| crystal | space group | case | theory | result | experimental value |
|---|---|---|---|---|---|
| TaNb3Ni2 | Amm2 | -1.6% biaxial strain in the (100) plane | r²SCAN | cell length a 3.657 angstrom; lattice constant b 4.133 angstrom; length of lattice vector c 12.13 angstrom; density ρ 10.45 g/cm3; mean nearest-neighbour distance 2.609 angstrom; minimum first-shell coordination distance d_min of Ni 2.599 angstrom | - |
| Hf2Si | I4/mcm | -1.2% biaxial strain in the (001) plane | r²SCAN | cell length a 6.481 angstrom; length of lattice vector c 5.202 angstrom; density ρ 11.71 g/cm3; mean nearest-neighbour distance 2.714 angstrom; minimum first-shell coordination distance d_min of Hf 2.770 angstrom; d_max from Hf to its first coordination shell 3.459 angstrom | unstrained Hf2Si (I4/mcm): density 11.685 g/cm³ (X-ray); unstrained Hf2Si (tetragonal, I4/mcm): a = 6.48, c = 5.21 Å |
| GePtZr | F-43m, No. 216 | - | r²SCAN | cell length a 6.170 angstrom; density ρ 10.15 g/cm3; mean nearest-neighbour distance 2.672 angstrom; minimum first-shell coordination distance d_min of Zr 2.672 angstrom; d_max from Zr to its first coordination shell 2.672 angstrom | - |
| Cd2HgSe3 | Cc, No. 9 | +1.5% biaxial strain in the (001) plane | r²SCAN | cell length a 7.644 angstrom; lattice constant b 13.24 angstrom; length of lattice vector c 7.459 angstrom; density ρ 6.203 g/cm3; mean nearest-neighbour distance 2.667 angstrom; minimum first-shell coordination distance d_min of Hg 2.686 angstrom | - |
| AsBaPt2 | I-42d, No. 122 | - | r²SCAN | cell length a 5.229 angstrom; length of lattice vector c 16.17 angstrom; density ρ 9.049 g/cm3; mean nearest-neighbour distance 2.679 angstrom; minimum first-shell coordination distance d_min of As 2.409 angstrom; d_max from As to its first coordination shell 2.409 angstrom | - |
| AlBN2 | Cm, No. 8 | -1.5% biaxial strain in the (001) plane | r2SCAN+rVV10 | cell length a 5.549 angstrom; lattice constant b 2.670 angstrom; length of lattice vector c 4.832 angstrom; density ρ 3.140 g/cm3; mean nearest-neighbour distance 1.576 angstrom; minimum first-shell coordination distance d_min of N 1.493 angstrom | - |
| AsCa2MgP | Cmc21, No. 36 | - | r²SCAN | cell length a 4.219 angstrom; lattice constant b 15.95 angstrom; length of lattice vector c 7.285 angstrom; density ρ 2.851 g/cm3; mean nearest-neighbour distance 2.708 angstrom; minimum first-shell coordination distance d_min of Mg 2.526 angstrom | - |
| Cs3AuO (cesium auride oxide) | P63/mmc, No. 194 | - | r²SCAN | cell length a 7.858 angstrom; length of lattice vector c 7.067 angstrom; density ρ 5.376 g/cm3; mean nearest-neighbour distance 3.026 angstrom; mean Au–neighbor distance (12 nearest neighbors) 4.091 angstrom | a = 7.83 Å (X-ray diffraction) |
| beta-HgS | F-43m | - | r²SCAN | cell length a 5.938 angstrom; density ρ 7.380 g/cm3; mean nearest-neighbour distance 2.571 angstrom; mean Hg–neighbor distance (4 nearest neighbors) 2.571 angstrom | a = 5.852 Å (sphalerite, 298 K), density 7.73 g/cm³ (cubic, black, 293 K) |
| CdCu2SnTe4 | I-42m, No. 121 | +0.8% uniaxial strain along [001] | r²SCAN | cell length a 6.235 angstrom; length of lattice vector c 12.47 angstrom; density ρ 5.950 g/cm3; mean nearest-neighbour distance 2.646 angstrom; minimum first-shell coordination distance d_min of Te 2.587 angstrom; d_max from Te to its first coordination shell 2.840 angstrom | unstrained CdCu2SnTe4 (tetragonal, I-42m): a = 6.196 Å, density 6.1318 g/cm³ (calculated from lattice parameters, X-ray diffraction) |
| NiPt5 | P4/mmm, No. 123 | - | PBEsol | cell length a 2.746 angstrom; length of lattice vector c 11.36 angstrom; density ρ 20.04 g/cm3; mean nearest-neighbour distance 2.663 angstrom | - |
| Cd3Te4Zn | Cm, No. 8 | - | HSE06 | cell length a 16.93 angstrom; lattice constant b 4.554 angstrom; length of lattice vector c 7.905 angstrom; density ρ 5.621 g/cm3; mean nearest-neighbour distance 2.755 angstrom; conventional unit cell angle β 117.7 ° | - |
| K2Mg2O7Si2 | P-31m, No. 162 | at 3 GPa | HSE06 | cell length a 5.047 angstrom; length of lattice vector c 6.544 angstrom; density ρ 3.392 g/cm3; mean nearest-neighbour distance 1.870 angstrom; minimum first-shell coordination distance d_min of K 2.718 angstrom; d_max from K to its first coordination shell 3.367 angstrom | - |
| NaCl-type cadmium sulfide | - | - | HSE06 | cell length a 5.453 angstrom; density ρ 5.918 g/cm3; mean nearest-neighbour distance 2.727 angstrom; minimum first-shell coordination distance d_min of S 2.727 angstrom; d_max from S to its first coordination shell 2.727 angstrom | a = 5.464 Å (powder); CdS (greenockite, P63mc): density 4.8 g/cm³ (specific gravity of mineral) |
| high-pressure clinoenstatite (magnesium metasilicate) | C2/c, No. 15 | -0.75% biaxial strain in the (001) plane | HSE06 | cell length a 9.356 angstrom; lattice constant b 8.787 angstrom; length of lattice vector c 5.011 angstrom; density ρ 3.316 g/cm3; mean nearest-neighbour distance 1.695 angstrom; minimum first-shell coordination distance d_min of O 1.585 angstrom | unstrained MgSiO3 (enstatite, Pbca): density 3190 kg/m³ |
| F6NbZn | P312, No. 149 | +2.4% biaxial strain in the (0001) plane | r²SCAN | cell length a 5.077 angstrom; length of lattice vector c 4.707 angstrom; density ρ 4.303 g/cm3; mean nearest-neighbour distance 1.994 angstrom; minimum first-shell coordination distance d_min of Nb 1.988 angstrom; d_max from Nb to its first coordination shell 1.988 angstrom | - |